[PET-MAD-S 1.6 (machine-learned potential)] beta-WP2, +1.2% [010]/[001] shear strain: strain-induced change in total energy = 0.854 meV atom⁻¹, shearing stress (τ) = 1.512 GPa
[HSE06@PBE] SnSiO4 (C2), uniaxially strained by -3% along [001]: calculated smallest valence-to-conduction band gap at the same k-point = 4.676 eV
[PBE+D3] wurtzite GaSb, uniaxially strained by -1.2% along [11-20]: strain-induced change in total energy = 1.021 meV atom⁻¹, σ (uniaxial, tension positive) = -0.956 GPa
[DFT (PBEsol)] GaAlSb2 (R3m), -2.25% uniaxial strain along [0001]: cell parameter a = 4.366 Å, lattice constant c = 20.79 Å, mass density = 4.939 g/cm³, mean nearest-neighbour distance = 2.633 Å, shortest center-to-vertex distance in the Ga coordination polyhedron = 2.624 Å, longest Ga–neighbour distance in the first coordination sphere = 2.653 Å
[DFT (r2SCAN)] PdCoSi2 (P2_1), +1% biaxial strain parallel to (100): near-Fermi-level density of states (DOS, window half-width ≈ 0.2 eV) = 0.405 states/eV per atom, strain-induced change in total energy = 1.649 meV atom⁻¹, average in-plane normal stress (+ tensile, − compressive) = 2.175 GPa
[PET-OMat-S (machine-learned potential)] IrCuAl2 (P4/mmm): volume per atom = 13.5 Å³ per atom
[DFT (PBEsol)] wurtzite MgTe (P6_3mc): elastic stiffness constant C33 = 56.20 GPa, elastic stiffness constant C44 = 9.81 GPa
[optB88-vdW] Zr2S3Se (P3m1), in the unit cell of Sn2S3Se: calculated smallest valence-to-conduction band gap at the same k-point = 0.988 eV
[LAK] La (Im-3m): volume per atom = 43.1 Å³ per atom; vs measured: La (Fm-3m): volume 37.03 Å³/atom (diffraction)
[DFT-LDA] CrAgSeTe (R3m): near-Fermi-level density of states (DOS, window half-width ≈ 0.2 eV) = 0.444 states/eV per atom, Fermi velocity averaged over the Fermi surface = 3.550 10⁵ m/s, spin polarization around the Fermi energy = 98.57 %, largest on-site spin moment = 2.835 μB
[r²SCAN+rVV10] Ti2Se3S (Cm): calculated VBM–CBM gap = 0.00 eV
[DFT-LDA] Au7Ni (Fm-3m) (remark: doubtful): near-Fermi-level density of states (DOS, window half-width ≈ 0.2 eV) = 0.386 states/eV per atom
[DFT (PBE)] CrN (I4/mmm): volume per atom = 8.9 Å³ per atom; vs measured: CrN (Fm-3m): volume 8.92 Å³/atom (diffraction)
[PBE+D3(BJ)] SnVSe2S2 (P3m1), uniaxially strained by -3% along [1-100]: mean transverse strain ε_trans = 0.998 %
[SCAN] rock-salt ScSb (Fm-3m): volume per atom = 25.2 Å³ per atom; vs measured: volume 24.87 Å³/atom (diffraction)
[PBE+D3(BJ)] AgAlS2 (P3m1), +2% uniaxial strain along [1-100]: calculated smallest valence-to-conduction band gap at the same k-point = 1.855 eV; vs measured: unstrained AgAlS2 (chalcopyrite, I-42d): band gap 3.13 eV